Calculated properties

formula; symmetry; functional; result; experiment
GaOF; P4_12_12, no. 92; HSE06 hybrid DFT; computed VBM–CBM gap 4.8 eV; -
ZnGa2GeN4; I-42m; HSE06 hybrid DFT; computed minimum direct band gap 3.04 eV; ZnGa2GeN4 (alloy, P63mc): band gap 3.02 eV
BaDyCuTe3; Cmcm, no. 63; HSE06 hybrid DFT; "crystallographic density D_x 6.58 g/cc; decomposition energy ΔE_d (compound minus competing phases) -40 meV per atom"; -
LiCo2Ni5; Fmm2, no. 42; PBEsol+DMFT at 600 K with a fixed double counting, paramagnetic; "paramagnetic DMFT band gap 0.0 eV; correlation-induced mass enhancement calculated with DMFT 2.20; γ per formula unit (DMFT) 146.8 mJ/(mol K²); largest single-axis instantaneous local moment from dynamical mean-field theory 1.66 μ_B; largest persistent on-site moment along one axis in the paramagnetic DMFT solution 1.00 μ_B"; -
TiAsTe; Immm, no. 71; r²SCAN+rVV10, at 300 K with vibrations; phonon-corrected volume V at 300 K from the r2SCAN meta-GGA 20.30 A^3/atom; volume 20.00 Å³/atom (153 K, diffraction)
MoRu7; P-6m2, no. 187; r2SCAN meta-GGA; "crystallographic density D_x 12.15 g/cc; decomposition energy ΔE_d (compound minus competing phases) -11 meV per atom; cohesive energy of the solid 6.25 eV/atom; total DOS at the Fermi energy 0.75 per eV per atom"; -
2H-CuScO2; P6_3/mmc, no. 194; r2SCAN meta-GGA; atomic volume 13 A^3/atom; volume 12.79 Å³/atom (300 K, diffraction)
Ba3FeSbO7; Cmcm; r2SCAN meta-GGA; bulk elastic modulus 117 GPa; -
ThBC; P4_122, no. 91; r2SCAN meta-GGA; bulk elastic modulus 134 GPa; -
tI32-BaGe3; -; r2SCAN meta-GGA; net magnetization 0.0 μB/atom; -
BaCaTe4; P4/nbm, no. 125; r2SCAN meta-GGA; formation energy from the elements -1.3 eV/atom; -
Tl2Ag2GeTe4; Fmm2, no. 42; vdW-DF-cx; net magnetization 0.0 μB/atom; -
antiperovskite Ca3BiN; Pm-3m, no. 221; r2SCAN meta-GGA; atomic volume 23 A^3/atom; volume 23.36 Å³/atom (diffraction)
HfTa3C2; P-3m1, no. 164; r2SCAN meta-GGA; "shear modulus G 140 GPa; elastic modulus (E) 349 GPa"; -
ilmenite CdTiO3 (0001) surface; -; r2SCAN meta-GGA; γ_surf 0.8 J m⁻²; -
Pm2RhSi3 (20-21) surface; P6/mmm, no. 191; r2SCAN meta-GGA; E_vac − E_F 3.7 eV; -